Simulation summary

| compound | space group | system | measured | theory | remark | result |
|---|---|---|---|---|---|---|
| Zr₂TiNiSi₄ | Pm, No. 6 | - | - | PET-OMat-S (machine-learned potential) | - | G_H 54.20 GPa; E_Hill 143.0 GPa; polycrystalline Poisson's ratio ν (Hill average) 0.319; polycrystalline P-wave velocity 6.180 km s⁻¹; polycrystalline transverse sound velocity 3.183 km s⁻¹; elastic Debye temperature θ_D 424.9 K |
| Ba₂IrNiO₆ | Fm3̄m, No. 225 | +3% (001) biaxial strain | - | DFT-r2SCAN | - | volume 13 Å³/atom |
| LaZnSi | P4/nmm | on the lattice of LaZnAl | - | DFT-HSE06 | - | near-Fermi-level density of states (DOS, window half-width ≈ 0.2 eV) 0.690 states/eV per atom |
| Hf₄Nb₄ZnIn | Cmmm, No. 65 | - | - | AM05 | doubtful: it includes the strain energy of another functional's geometry | E_form -0.1 eV atom⁻¹ |
| wurtzite GaP | P63mc | at 0.5 GPa | GaP (F-43m) at ambient pressure: volume = 20.24 Å³/atom (diffraction) | WC | - | volume 20 Å³/atom |
| MoPt3Cu2 | P4/mmm | - | - | PET-MAD-S 1.6 (machine-learned potential) | - | G_H 97.51 GPa; E_Hill 251.7 GPa; elastic constant C11 333.5 GPa; elastic constant C12 111.9 GPa; elastic constant C13 158.0 GPa; elastic constant C33 277.9 GPa |
| Rb₂PI₅ | I4mm, No. 107 | - | - | BLYP+D3(BJ) | - | E_form -1.4 eV atom⁻¹ |
| Cu₄SnSiS₆ | Cm, No. 8 | - | - | MACE-MPA-0 (machine-learned potential) | - | bulk elastic modulus 65 GPa |
| InSbO4 | C2/m | - | - | DFT-r2SCAN | - | volume 14 Å³/atom |
| Sr₄Bi₂O | I4/mmm, No. 139 | using the Ca₄Bi₂O cell parameters | - | DFT-PBEsol | - | calculated direct band gap 0.591 eV |
| NaAgF6 | R-3 | - | - | DFT-r2SCAN | doubtful: two programs disagree under PBEsol | lattice parameter a 5.124 Å |
| SrY₂Te₄ | P2/m, No. 10 | - | - | GAM | - | volume 39 Å³/atom |
| Mg₄RhZn | P4/mmm, No. 123 | - | - | DFT-HSE06 | - | volume 18 Å³/atom |
| MnFe₂Al₃ | Cmmm, No. 65 | using the MnFe₂Ga₃ cell parameters | - | DFT-r2SCAN | - | magnetic moment per atom 0.0 μB per atom |
| Hg₂Te₂Se₃S | Cm, No. 8 | - | - | CAM-B3LYP+SOC | - | calculated direct band gap 3.507 eV |
| ScSb₃Se₄Te₂ | Cm, No. 8 | - | - | DFT (LDA) | - | CBM effective mass 0.29 m0 |
| SrPd₂Pt₂Ag | Imm2, No. 44 | - | - | PBEsol+DMFT | - | calculated bandgap 0.0 eV |
| CsLi₂As | Pmmn, No. 59 | - | - | DFT (LDA) | - | volume 25 Å³/atom |
| CdHgSTe | Cm, No. 8 | - | - | DFT-HSE06 | - | E_form -0.4 eV atom⁻¹ |
| Y₄N₂BrCl₅ | Cm, No. 8 | - | - | PET-OMAD-S (machine-learned potential) | - | bulk elastic modulus 27 GPa |
| SrLuPt₂Ga₂ | P3̄m1, No. 164 | - | - | DFT-PBEsol | - | lowest ω_opt(Γ) (< 0 if imaginary) 70.23 cm⁻¹; phonon-induced electrical resistivity parallel to the basal plane at 300 K 17.63 μΩ cm; e-ph resistivity at 300 K (I ∥ c) 61.11 μΩ cm; λ 0.475; 300 K electron mean free path 5.749 nm |
| K2ThSnSe3S | Pm | - | - | DFT-PBEsol | - | bulk elastic modulus 36 GPa |
| NaPtO₆I | P312, No. 149 | - | - | DFT-r2SCAN | - | volume 13 Å³/atom |
| TaP | I4₁md, No. 109 | +0.8% (001) biaxial strain | unstrained TaP (non-centrosymmetric body-centred tetragonal (NbAs type), I41md): highest zone-centre phonon = 410.9 cm⁻¹ (single crystal, 300 K, polarized micro-Raman) | DFT (LDA) | without LO-TO splitting | highest phonon wavenumber at q = 0 (without LO–TO splitting) 411 cm⁻¹ |